{"compound": "HfNiKF7", "space_group": "Cmcm, No. 63", "method": "PBE+U", "maximum atom-resolved spin moment [Bohr magnetons]": 1.860}
{"compound": "thortveitite-type manganous pyrophosphate", "system": "(100)-plane biaxial strain: +0.5%", "method": "r2SCAN", "maximum atom-resolved spin moment [Bohr magnetons]": 4.571}
{"compound": "CoLa4LiO8", "space_group": "Cmmm, No. 65", "method": "PBE+U", "maximum atom-resolved spin moment [Bohr magnetons]": 1.830}
{"compound": "Ni5Mn2Li3O12", "space_group": "C2, No. 5", "method": "r2SCAN", "maximum atom-resolved spin moment [Bohr magnetons]": 2.960}
{"compound": "Gd3RuRh4", "space_group": "Cmcm", "method": "PBE+U", "maximum atom-resolved spin moment [Bohr magnetons]": 6.910}
{"compound": "hexagonal gadolinium(III) oxide", "method": "PBEsol0", "maximum atom-resolved spin moment [Bohr magnetons]": 6.851}
{"compound": "FeLi6Cl8", "space_group": "Fm-3m, No. 225", "method": "PBE", "maximum atom-resolved spin moment [Bohr magnetons]": 3.508}
{"compound": "C14 Laves phase Fe2Ti", "system": "-2.4% biaxial (0001) strain at constant perpendicular cell length", "method": "LDA", "remark": "doubtful", "maximum atom-resolved spin moment [Bohr magnetons]": 0.000, "lab value": "Fe2Ti (P63/mmc): ordered moment 1.4 μB (for Fe, the largest, on the 6h site, at 4 K)"}